Calculated properties

monoclinic Cd$_4$SSe$_2$Te (Cm) by r²SCAN -> average nearest-neighbor distance at the 4-coordinate Cd site 2.678 Å
monoclinic ZrO$_2$ (P2$_1$/c), -1.6% (010) biaxial strain by GGA-PBEsol -> theoretical band gap 3.65 eV [expt.: unstrained ZrO2 (P21/c): band gap = 5.5 eV]
orthorhombic WMo$_2$Al (Ama2), +1.2% uniaxial strain parallel to [001] by DFT-LDA -> theoretical band gap 0.00 eV
orthorhombic InCuO (Cmme) by GGA-PBE (remark: doubtful: the average over energy may be far from the value at the Fermi level itself, and can even change the other way) -> average DOS within approximately ±0.4 eV of the Fermi level 0.140 states/eV per atom
trigonal Nb$_3$CS$_2$ (P-3m1) by MACE-MPA-0 (machine-learned potential) -> shear modulus (VRH average) 68.10 GPa, aggregate Young's modulus Y (VRH) 179.9 GPa, c$_{11}$ 276.2 GPa, c$_{12}$ 103.1 GPa, c$_{13}$ 122.1 GPa, c$_{33}$ 257.9 GPa
tetragonal TiMoRh$_3$Co$_3$ (P4mm) by SCAN (remark: doubtful: it includes the strain energy of another functional's geometry) -> ΔE$_f$ -0.26 eV/atom
trigonal CaZnO$_2$ (P3m1), -3% (11-20) biaxial strain by DFT-LDA -> relative change in the (11-20) interplanar spacing 4.258 %
cubic EuAu$_2$Sn (Fm-3m), (110) in-plane biaxial strain of +2.4%, no out-of-plane cell relaxation by GGA-PBEsol -> net magnetization 1.70 Bohr magnetons per atom
O3-NaCrO$_2$, -3% uniaxial strain parallel to [1-100] by GGA-PBEsol (remark: not the ground state) -> theoretical band gap 1.06 eV
tetragonal ordered Nb$_{0.5}$Ta$_{0.5}$ (P4/mmm), lattice parameters set to HfTa values by GGA-PBE (remark: without LO-TO splitting) -> highest-frequency Γ mode without LO–TO splitting 129 cm^-1
tetragonal Ru$_3$Nb$_3$CN$_5$ (P4mm) by GGA-PBEsol -> net magnetization 0.00 Bohr magnetons per atom
orthorhombic ordered SnS$_{0.5}$Se$_{0.5}$ (Pmn2$_1$), under an applied pressure of 4 GPa by DFT-LDA -> average volume per atom 22.5 Å3/atom